Simulation summary

ReOCl4 in I4 by GGA-PBEsol → maximum local spin moment 0.699 Bohr magnetons
NaVF4 in P21/c, (001) surface, 3.7 Å film by HISS → maximum local spin moment 1.596 Bohr magnetons
Cs2CrF6 in Fm-3m by N12-SX → maximum local spin moment 1.846 Bohr magnetons
sodium hexachloromolybdate(III) in P-31c by DFT-LDA → maximum local spin moment 2.497 Bohr magnetons
Ra2ZrSnO6 in Fm-3m, Rb_Ra, 1 in 8 by DFT-LDA → maximum local spin moment 0.038 Bohr magnetons
Sr3CoRuO6 in R-3c by GGA-PBEsol → maximum local spin moment 2.597 Bohr magnetons
VMn2Se3 in Pm by r²SCAN+rVV10 (remark: doubtful: it relaxed to a cell whose proportions differ from the given one's by over 8%) → maximum local spin moment 4.085 Bohr magnetons
monoclinic BaIrO3 in C2/m by DFT-LDA (remark: doubtful: the smearing may have much effect on the result) → maximum local spin moment 0.002 Bohr magnetons
LiNbO3-type zinc metagermanate, Re_Ge, 1 in 8 by DFT-LDA (remark: doubtful: differences from other cells or methods may come from unequal k-meshes, smearings or other settings) → maximum local spin moment 2.003 Bohr magnetons
Sc2CrF8 in C2/m, (110) slab, 15.3 Å film by r²SCAN+rVV10 → maximum local spin moment 3.267 Bohr magnetons
CmCl3 in P63/m by BLYP+U → maximum local spin moment 6.863 Bohr magnetons
CoCuF6 in R-3 by r²SCAN+rVV10 (remark: doubtful) → maximum local spin moment 3.018 Bohr magnetons
CuAsF5 in C2/c by MGGAC (remark: not the ground state) → maximum local spin moment 0.813 Bohr magnetons
TaV2MoO6 in P1 by GGA-PBEsol (remark: doubtful) → maximum local spin moment 1.541 Bohr magnetons
H2FePO5 in C2/c by r²SCAN+rVV10 (remark: not the ground state) → maximum local spin moment 4.069 Bohr magnetons
Rb2NaMnF6 in I4/mmm, (100) surface, 11.7 Å film by HISS → maximum local spin moment 3.482 Bohr magnetons
orthorhombic copper germanate in Pmma, free-standing 2D crystal, 1 layer by LDA+U (remark: not the ground state) → maximum local spin moment 0.639 Bohr magnetons
CaIn2SnO6 in R3, neutral V_In (site 1 of 2), 30-atom cell by DFT-LDA (remark: doubtful: the cell, or its vacuum, may be too small for this result) → maximum local spin moment 0.560 Bohr magnetons
Cu3Nb2O8 in P-1 by r2SCAN meta-GGA (remark: not the ground state) → maximum local spin moment 0.681 Bohr magnetons [experimental value: ordered moment 0.69 μB (triclinic, polar helicoidal magnetic phase, powder, for Cu, 1.6 K)]
Fe4PtNi3 in R3m, (11-20) slab, 6.4 Å film by GGA-PBEsol (remark: doubtful: the cells may differ in a second way, such as a distortion that only some of them made, so their differences needn't come from the stated change) → maximum local spin moment 3.017 Bohr magnetons
double perovskite La2NiRuO6, (010) slab, 8.5 Å film by HSE06 hybrid DFT → maximum local spin moment 1.740 Bohr magnetons
RbRuCl6 in R-3m by N12 → maximum local spin moment 1.793 Bohr magnetons
ordered Ba0.25Sr0.75S in Cmmm, neutral V_S (next to 2 Ba and 4 Sr), 48-atom cell by HSE06 hybrid DFT → maximum local spin moment 0.000 Bohr magnetons
Rb4RhO4 in C2/m by M06-SX → maximum local spin moment 1.778 Bohr magnetons, median optical transition energy 8.488 eV